First-principles data

## orthorhombic Ni₇UO₂(BO₄)₂(BO₃)₂ [Pnnm, #58]
r²SCAN+U results
mean atomic volume: 9.5 A^3/atom
observed: volume = 9.52 Å³/atom (diffraction)

## (112)-oriented tetragonal BaAg₂Ge₂ surface [I4/mmm, #139]
DFT (r2SCAN) results
E_vac − EF: 3.65 eV

## MoGe2 [Pnma], (100) surface
DFT (r2SCAN) results
surface energy per unit area: 1.92 J/m^2

## luzonite-type InGa3P4 [P-43m]
hybrid DFT (HSE06) results
calculated bandgap: 2.08 eV

## trigonal GeAs₄Se₇ [P-3m1, #164], point defect Ti_{Ge}
the study of a defect (r²SCAN+rVV10, against HSE06's band edges) results
defect formation energy at mid-gap under the most favorable growth conditions: 0.12 eV

## monoclinic CaWO₄ [P2/c, #13]
DFT (r2SCAN) results
electronic part of the relative permittivity at the r²SCAN level: 3.91
observed: CaWO4 (I41/a): electronic permittivity = 3.4 (in the basal plane)

## orthorhombic Cu₂MgGeSe₄ [Pmn2₁, #31], point defect V_{Se}×, Se-rich conditions
DFT (r2SCAN) results
ΔEf: 2.23 eV

## orthorhombic NiGeAs [Pmn2₁, #31]
DFT (r2SCAN) results
shear elastic modulus: 74 GPa
E-modulus: 185 GPa

## arsenopyrite-type RuSbS
DFT (r2SCAN) results
incompressibility: 143 GPa

## cation-ordered orthorhombic ZnTiN₂
hybrid DFT (HSE06) results
calculated minimum direct energy gap: 3.97 eV

## triclinic CaLaFeWO₆ [P1, #1]
r²SCAN+U results
shear elastic modulus: 56 GPa
E-modulus: 151 GPa

## hexagonal HfMn₆Si₆ [P6/mmm, #191]
DFT (r2SCAN) results
heat of formation: -0.43 eV/atom

## BaCuScS3 [Cmcm]
hybrid DFT (HSE06) results
calculated minimum direct energy gap: 2.00 eV
calculated band-gap energy (incl. SOC): 1.76 eV
observed: band gap = 2.06 eV (powder, diffuse reflection spectroscopy)

## (111)-oriented tetragonal Cu₈As surface [I4/mmm, #139]
DFT (r2SCAN) results
surface energy per unit area: 1.30 J/m^2

## Ti2SnO6 [P42/mnm]
hybrid DFT (HSE06) results
minimum vertical separation between the two lowest conduction bands near the CBM (HSE06, up to 5 eV): 0.46 eV

## orthorhombic Ca₃Si₂O₇ [Ima2, #46]
an estimate of Ce³⁺'s light (r²SCAN+U ΔSCF and a learned potential's force constants, scaled to measurement) results
estimated Ce³⁺ 5d→4f emission energy: 3.09 eV

## Sc2Se2S [R-3m], (0001) surface
r²SCAN+rVV10 results
surface energy per unit area: 0.15 J/m^2

## (100)-oriented tetragonal SrZnBi₂ surface [I4/mmm, #139]
DFT (PBEsol) results
surface energy per unit area: 0.54 J/m^2

## (101)-oriented tetragonal MgAl surface [P4/mmm, #123]
DFT (r2SCAN) results
remark: on (101), next to Al and Mg
r2SCAN E_act for surface dissociation of H₂ (gas-phase initial state): 0.88 eV
r2SCAN dissociative adsorption energy of H₂ (adjacent fragments): -0.21 eV
r2SCAN transition-state energy for H₂ dissociation: 0.88 eV

## orthorhombic GdLuO₃ [Pnma, #62]
DFT (r2SCAN) results
net magnetization: 0.00 μB per atom

## (211)-oriented cubic Nb₃As surface [Pm-3n, #223]
DFT (r2SCAN) results
E_vac − EF: 3.66 eV

## B2 MnNi [Pm-3m, #221]
DFT (r2SCAN) results
incompressibility: 152 GPa

## tetradymite-type Bi₂Te₂Se [R-3m, #166]
hybrid DFT (HSE06) results
calculated minimum direct energy gap: 0.72 eV
calculated band-gap energy (incl. SOC): 0.24 eV
observed: band gap = 0.3 eV (kawazulite, rhombohedral tetradymite-type, single crystal, 295 K, infrared reflectance with Kramers-Kronig analysis), band gap = 0.3 eV

## triclinic Fe₃Al₂Si₃ [P-1, #2], point defect Niᵢ
DFT (r2SCAN) results
interstitial nickel binding energy: -0.74 eV
relaxation volume of one Ni interstitial: 8.7 Å3
net cell magnetic moment change ΔM for one added Ni atom: 0.00 μB